First-principles data

Task: estimate the PET-OMat-S (machine-learned potential) result for the W-Co-Pt compound WCoPt (space group Imm2) (uniaxially strained by +1% along [010]).
Answer: lowest zone-center optical phonon frequency (negative if imaginary) 110.8 cm⁻¹

Task: estimate the rev-vdW-DF2 result for orthorhombic SiS2.
Answer: volume 24 Å³ per atom
As measured, SiS2 (Ibam) has a volume of 24.96 Å³/atom (diffraction).

Q: What does DFT-r2SCAN give for cesium palladium platinum selenide (Cs2Pd2PtSe4) (space group Fmmm) (under biaxial strain of +0.75% in the (010) plane)?
A: The lattice constant a is 6.568 Å, the unit-cell edge length b is 11.31 Å, the lattice constant c is 14.51 Å, the mass density is 6.098 g/cm3, the mean nearest-neighbour distance is 2.772 Å and the minimum distance from Cs to its nearest neighbors is 3.824 Å.

Q: What does vdW-DF2 give for thallium magnesium scandium chloride (TlMgScCl6) (space group P312) (remark: without LO-TO splitting)?
A: The highest phonon wavenumber at q = 0 (without LO–TO splitting) is 309 cm⁻¹.

Q: What does DFT-PBEsol give for hafnium zinc nitride (Hf2ZnN) (space group R-3m)?
A: The lowest zone-center optical phonon frequency (negative if imaginary) is 115.2 cm⁻¹.

Q: What does vdW-DF2 give for tin scandium selenide (SnSc4Se7) (space group P-3m1)?
A: The lowest zone-center optical phonon frequency (negative if imaginary) is 10.86 cm⁻¹.

Q: What does rVV10 give for HfSSe (space group P3m1)?
A: The volume is 24 Å³ per atom.

Q: What does PET-OMAD-S (machine-learned potential) give for TlInS2-II (space group R-3m)?
A: The volume is 23 Å³ per atom.
When it is measured, the volume is 23.39 Å³/atom (diffraction).

Q: What does DFT-PBEsol give for TaAu5 (space group C2/m) (+3% biaxial strain in the (001) plane)?
A: The DOS near EF (about ±0.2 eV) is 0.546 states/eV per atom, the ΔE vs. the undeformed cell is 18.41 meV/atom and the mean biaxial stress (tension positive) is 5.380 GPa.

Q: What does DFT-PBEsol give for tantalum molybdenum silicide (Ta5MoSi2) (space group P-4m2) (remark: doubtful)?
A: The electron-phonon resistivity at 300 K is 110 μΩ-cm.

Task: estimate the r2SCAN+SOC result for Ge3Pb3C2 (space group R3m).
Answer: volume 22 Å³ per atom

Q: What does MS-B86bl give for the Y-Rh-In-Al compound YRhInAl4 (space group P4/mmm)?
A: The volume is 19 Å³ per atom.

Task: estimate the DFT-PBEsol result for Pt2SiGe (space group Pmc21).
Answer: theoretical Eg 0.0 eV

Task: estimate the OFR2 result for yttrium zirconium boride (YZr2B6) (space group P6/mmm).
Answer: theoretical Eg 0.0 eV

Q: What does OFR2 give for W2IrRu (space group Cmmm)?
A: The volume is 15 Å³ per atom.

Task: estimate the DFT-r2SCAN result for barium hafnium sulfide (Ba3Hf2S7) (space group I4/mmm).
Answer: volume 26 Å³ per atom

Task: estimate the DFT-r2SCAN result for CdCo2P2 (space group I4/mmm).
Answer: lattice constant a 3.867 Å, lattice constant c 8.829 Å, mass density 7.352 g/cm3, mean nearest-neighbour distance 2.364 Å, minimum distance from P to its nearest neighbors 2.222 Å and maximum first-shell bond length around phosphorus 2.225 Å

Task: estimate the DFT-r2SCAN result for AuLi4 (space group I4/mmm).
Answer: mass density 4.316 g/cm3, mean nearest-neighbour distance 2.698 Å, lattice constant a 3.347 Å, lattice constant c 15.44 Å and average distance from the Li site to its first coordination shell 3.026 Å

Task: estimate the DFT-HSE06 result for Pb3Hg3S4Se2 (space group P3m1).
Answer: theoretical minimum direct band gap 0.816 eV and directional harmonic mean hole mass ⟨1/mh*⟩⁻¹ 0.268 m₀

Q: What does PET-OMAD-S (machine-learned potential) give for In3BP4 (space group P-4m2)?
A: The elastic constant C44 is 43.52 GPa, the ν_VRH is 0.299, the empirically estimated Vickers hardness is 5.465 GPa, the polycrystalline P-wave velocity is 5.207 km/s, the polycrystalline transverse sound velocity is 2.786 km/s and the ΘD (elastic) is 334.0 K.

Q: What does PET-MAD-S 1.6 (machine-learned potential) give for SrB2PtO6 (space group R-3) (at 8 gigapascals)?
A: The volume is 11 Å³ per atom.

Q: What does vdW-DF2 give for BiSb3Se4Te2 (space group Cm)?
A: The volume is 34 Å³ per atom.

Q: What does DFT-HSE06 give for L10 MnAl (uniaxially strained by +1% along [100]) (remark: doubtful; without LO-TO splitting)?
A: The highest phonon wavenumber at q = 0 (without LO–TO splitting) is 265 cm⁻¹.

Task: estimate the PET-OMat-S (machine-learned potential) result for potassium lithium selenide (KLiSe) (space group P4/nmm).
Answer: bulk modulus K 24 GPa

Task: estimate the DFT-r2SCAN result for B2AsN (space group P-4m2) (under biaxial strain of +1.5% in the (001) plane) (remark: without LO-TO splitting).
Answer: highest phonon wavenumber at q = 0 (without LO–TO splitting) 850 cm⁻¹

Q: What does DFT (LDA) give for In4PAs2Sb (space group I-42m) (remark: doubtful: it includes the strain energy of another functional's geometry)?
A: The formation energy is -0.2 eV per atom.

Task: estimate the revTPSS result for magnesium zinc oxide (Mg3ZnO4) (space group Pm-3m) (under biaxial strain of +2% in the (001) plane).
Answer: ΔE vs. the undeformed cell 5.924 meV/atom and mean biaxial stress (tension positive) 5.635 GPa

Task: estimate the r2SCAN+rVV10+SOC result for Zn4SSe2Te (space group I-42m) (-3% uniaxial deformation along [001], cell otherwise fixed).
Answer: theoretical Eg 1.9 eV

Task: estimate the MS-B86bl result for thallium potassium mercury telluride (TlKHgTe) (space group F-43m).
Answer: average electron effective mass 0.33 m₀

Q: What does DFT-HSE06 give for Sc2ZnIn (space group P4/mmm)?
A: The bulk modulus K is 76 GPa.

Task: estimate the AM05 result for the Ti-Co-Ni-Pt compound Ti3Co6NiPt2 (space group C2/m).
Answer: DOS near EF (about ±0.4 eV) 0.953 states/eV per atom, spin polarization near EF -58.80 % and highest spin moment of any atom 1.093 Bohr magnetons

Q: What does DFT-r2SCAN give for Ba4As2HBr (space group R-3m) (under biaxial strain of -1.5% in the (0001) plane)?
A: The strain along the (0001) plane normal is 2.186 %.